r²SCAN gives InN2Y [P4/mmm] (+2% biaxial (001) strain at constant perpendicular cell length) an electronic density of states at the Fermi level N(EF) of 0.010 states/eV per atom, a ΔE vs. the undeformed cell of 12.15 meV per atom and a mean in-plane stress (negative in compression) of 7.011 GPa.
PET-MAD-S 1.6 (machine-learned potential) gives N2NbTa [Imm2] (biaxially strained by +3% in the (001) plane) a ΔE vs. the undeformed cell of 41.70 meV per atom and a mean in-plane stress (negative in compression) of 20.16 GPa.
LDA predicts that Mg3O8Zn5 [Amm2] has a formation energy per atom of -2.2 eV/atom.
GGA-PBE predicts that Mn2SSe [P-6m2] (remark: doubtful) has an average DOS within approximately ±0.2 eV of the Fermi level of 0.165 states/eV per atom.
LDA predicts that rock salt rubidium bromide [Fm-3m] (at a pressure of 4 GPa) has a calculated band gap of 4.3 eV. In the lab, RbBr (Fm-3m) at ambient pressure shows a band gap of 7.2 eV.
SCAN gives rock-salt LaN [Fm-3m] a volume per atom of 18 Å³/atom. Experimentally, LaN (Fm-3m) has a volume of 18.50 Å³/atom (diffraction).
r²SCAN gives CdHgSe2 [P4/mmm] a calculated band gap of 0.0 eV.
rev-vdW-DF2 gives Hf2NbO8Zr [Amm2] (+1% biaxial (010) strain at constant perpendicular cell length) (remark: doubtful: the average over energy may be far from the value at the Fermi level itself, and can even change the other way) an average DOS within approximately ±0.4 eV of the Fermi level of 0.301 states/eV per atom.